DFT results

Calculations on RaCdSbF in P4/nmm with DD-RSH-CAM yield a calculated largest energy gap near the Fermi level of 0.982 eV and a calculated ε(lowest unoccupied) − ε(highest occupied) of 0.982 eV. Calculations on Ti6CN2 in P42/mnm with r2SCAN+D3(BJ)-ATM yield a V/N of 12.4 Å^3/atom. Calculations on the (1 0 0) surface plane of LaIr2In2 in I4/mmm (4.3 Å thick film) with HSE06 yield a mean density of states in a window of roughly ±0.2 eV centred on E_F of 0.390 states/eV per atom. Calculations on a neutral Si vacancy (site 6 of 8) in Si8Ge3Sn5 in P1 (32-atom cell, from the pure elements) with mBEEF (remark: doubtful: it includes the strain energy of another functional's geometry) yield a defect formation energy of 1.93 eV. Calculations on the (1 1 0) surface plane of antifluorite lithium sulphide (22.1 Å thick film) with HSE06@PBE yield an E_vac − E_CBM of 1.71 eV. With HSE06, we obtain for the (10-10) surface plane of La2Pd3Zn6 in P-62m (6.6 Å thick film) a calculated energy band gap of 0.00 eV. Calculations on Hf2Ni in I4/mcm with PBEsol yield a mean density of states in a window of roughly ±0.4 eV centred on E_F of 1.115 states/eV per atom. Calculations on germanium-site aluminum (Al_{Ge}) in Sn2GeSi9 in P3m1 (sublattice concentration 1/4) with r2SCAN yield a mean density of states in a window of roughly ±0.4 eV centred on E_F of 0.086 states/eV per atom. Calculations on chalcopyrite zinc silicon diphosphide in I-42d with DSH yield a calculated largest energy gap near the Fermi level of 1.953 eV and a calculated ε(lowest unoccupied) − ε(highest occupied) of 1.953 eV. Experiment gives it a band gap of 2.1 eV (chalcopyrite, earlier experiments on single crystals). Calculations on the (11-20) surface plane of Ba2NiP in R3m (4.1 Å thick film) with PBEsol yield an average nearest-neighbor distance of 2.573 Å, a slab thickness between the outermost nuclei of 2.457 Å and a shortest nearest-neighbor distance of 2.180 Å. With HSEsol, we obtain for the (0 1 0) surface plane of Pb5SSe2Te2 in C2/m (6.6 Å thick film) a calculated energy band gap of 0.23 eV. Calculations on InAu2Sb in P4/mmm with MS-B86bl (remark: doubtful: it includes the strain energy of another functional's geometry) yield an E_form of -0.15 eV atom⁻¹.